| Formula | Symmetry | Case | Functional | Remark | Result | experiment |
|---|---|---|---|---|---|---|
| As3Ga2In2N | Cm | - | GGA-PBEsol | - | volume 21.7 Å³/atom | - |
| NiRhAl3 | Cmcm | - | TPSS | doubtful: it includes the strain energy of another functional's geometry | energy of mixing from Ni2Al3 and Rh2Al3 in the I4/mmm structure 15.42 meV/atom | - |
| Cd2P2Sr | P-3m1 | - | HSE | - | theoretical band gap 1.39 eV | band gap = 1.29 eV (a direct gap, at 298 K, by photoluminescence, on a powder) |
| F6FeSr | R-3 | - | SOGGA11 | doubtful | volume 18.0 Å³/atom | - |
| B2CoFe | Imm2 | in the FeRuB2 lattice | HSE | doubtful; without LO-TO splitting | highest zone-center phonon 768 cm-1 | - |
| Cd4SSe2Te | P-4m2 | at 6 GPa | LDA | - | theoretical smallest direct gap 0.431 eV | - |
| CdSeTe4Zn4 | Imm2 | - | r²SCAN | - | static dielectric constant 10.5 | - |
| BiBrCa4Te2 | I4/mmm | at 1.5 GPa | HSE | - | theoretical band gap 1.68 eV | - |
| Al3Cu2Ga | P-4m2 | - | GGA-PBEsol | without LO-TO splitting | highest zone-center phonon 316 cm-1 | - |
| AsNb3Si5 | C2 | in the Nb3Ge5As lattice | PET-OMat-S (machine-learned potential) | - | lowest optical phonon at the zone centre (negative if imaginary) 131.0 cm⁻¹ | - |
| Ca2Al3 | Fdd2 | - | optB88-vdW | - | volume 24.5 Å³/atom | - |
| HgPb6Se3Te4 | R3m | - | HISS | - | theoretical band gap 0.66 eV | - |